Computed values

Calculations on Hf1 La2 N2 O2 (P-6m2, No. 187) with r²SCAN yield a D_calc of 7.630 g/cm^3, an avg. NN distance rNN of 2.272 Å, an a-axis lattice constant of 3.596 Å, a cell length c of 10.03 Å and an avg. NN distance at the O site (4 neighbors) of 2.347 Å.
With PBEsol, we obtain for WO3 (P4/nmm) a D_calc of 6.907 g/cm^3, an avg. NN distance rNN of 1.837 Å, an a-axis lattice constant of 5.338 Å, a cell length c of 3.913 Å and a shortest interatomic distance involving W of 1.772 Å. When WO3 (P4/nmm) is measured, a = 5.25, c = 3.915 Å (tetragonal, above 700 °C). When WO3 (P21/c) is measured, the density is 7.16 g/cm³ (specific gravity).
Calculations on Cd1 Zr2 (I4/mmm, No. 139) with PBE yield a D_calc of 7.281 g/cm^3, an avg. NN distance rNN of 3.092 Å, an a-axis lattice constant of 3.092 Å, a cell length c of 14.07 Å and an avg. NN distance at the Zr site (12 neighbors) of 3.159 Å.
With PBE, we obtain for cadmium chromium sulfide thiospinel (+1% biaxial strain parallel to (001)) a D_calc of 4.145 g/cm^3, an avg. NN distance rNN of 2.436 Å, a minimum first-shell coordination distance d_min of Cr of 2.420 Å, a distance from Cr to its farthest first-shell neighbor of 2.434 Å and a strain perpendicular to the (001) plane of -1.221 %. In experiments on unstrained CdCr2S4 (spinel, Fd-3m), the density is 4.26 g/cm³ (X-ray).
Calculations on Al1 N3 Sc2 (P-3m1, No. 164) with PBEsol yield a D_calc of 4.309 g/cm^3, an avg. NN distance rNN of 2.153 Å, an a-axis lattice constant of 3.076 Å, a cell length c of 7.475 Å and an avg. NN distance at the Al site (6 neighbors) of 2.103 Å.
With PBE, we obtain for Hf1 Re8 Ti2 Zr1 (P3m1, No. 156) a D_calc of 15.18 g/cm^3, an avg. NN distance rNN of 2.716 Å, an a-axis lattice constant of 5.240 Å, a cell length c of 8.538 Å and an average first-shell bond length around the Re site of 2.817 Å.
Calculations on vacancy-ordered double perovskite rubidium hexabromostannate with PBE yield a D_calc of 3.839 g/cm^3, an avg. NN distance rNN of 2.926 Å, an a-axis lattice constant of 11.00 Å and an average first-shell bond length around the Br site of 2.651 Å. Experimentally, it has a = 10.678 Å (powder X-ray diffraction).
Calculations on Mo2 N4 Nb1 Ti1 (Pmmm, No. 47) with PBEsol yield a D_calc of 8.158 g/cm^3, an avg. NN distance rNN of 2.123 Å, an a-axis lattice constant of 3.025 Å, a b lattice parameter of 4.297 Å, a cell length c of 6.088 Å and an avg. NN distance at the Mo site (6 neighbors) of 2.147 Å.
Calculations on Sr2HfZrO6 (P4/mmm) with PBE yield a D_calc of 6.233 g/cm^3, an avg. NN distance rNN of 2.250 Å, an a-axis lattice constant of 4.161 Å, a cell length c of 8.323 Å and an avg. NN distance at the Sr site (12 neighbors) of 2.942 Å.
With PBE, we obtain for Al1 Ga1 P2 (P-4m2, No. 115) a D_calc of 3.157 g/cm^3, an avg. NN distance rNN of 2.382 Å, an a-axis lattice constant of 3.895 Å, a cell length c of 5.500 Å and an avg. NN distance at the P site (4 neighbors) of 2.384 Å.
With PBEsol, we obtain for manganese telluride (MnTe) (I-4m2, No. 119) (P = 6 GPa) a D_calc of 5.832 g/cm^3, an avg. NN distance rNN of 2.569 Å, a minimum first-shell coordination distance d_min of Te of 2.569 Å, a distance from Te to its farthest first-shell neighbor of 2.569 Å and a dilatation ΔV/V of -11.24 %. Measurements on MnTe (hexagonal, P63/mmc) at ambient pressure find a density of 6 g/cm³ (298 K).
Calculations on K1 La1 Nb2 O6 (P4/mmm, No. 123) with PBEsol yield a D_calc of 5.922 g/cm^3, an avg. NN distance rNN of 2.159 Å, an a-axis lattice constant of 4.021 Å, a cell length c of 7.977 Å and an avg. NN distance at the Nb site (6 neighbors) of 2.009 Å.
Calculations on C2 Si1 Ti1 (Pm, No. 6) (ordered Pm structure with 67% unlike-atom pairs) with PBEsol yield a D_calc of 3.571 g/cm^3 and an avg. NN distance rNN of 1.936 Å.
With PBEsol, we obtain for cubic cesium zirconium iodide (+1.6% biaxial strain parallel to (001)) a D_calc of 4.785 g/cm^3, an avg. NN distance rNN of 3.119 Å, a minimum first-shell coordination distance d_min of I of 2.838 Å, a distance from I to its farthest first-shell neighbor of 2.854 Å and a strain perpendicular to the (001) plane of -1.710 %.
With PBE, we obtain for Al2 N5 Sc2 Y1 (R-3m, No. 166) a D_calc of 4.602 g/cm^3, an avg. NN distance rNN of 2.191 Å, an a-axis lattice constant of 3.151 Å, a cell length c of 38.13 Å and an avg. NN distance at the Al site (6 neighbors) of 2.140 Å.
With PBEsol, we obtain for Ga8 Na1 Zn1 (C2/m, No. 12) a D_calc of 5.514 g/cm^3, an avg. NN distance rNN of 2.634 Å, a b lattice parameter of 4.615 Å, a cell length c of 7.240 Å, a conventional unit-cell parameter β of 101.1 deg and an avg. NN distance at the Zn site (16 neighbors) of 3.334 Å.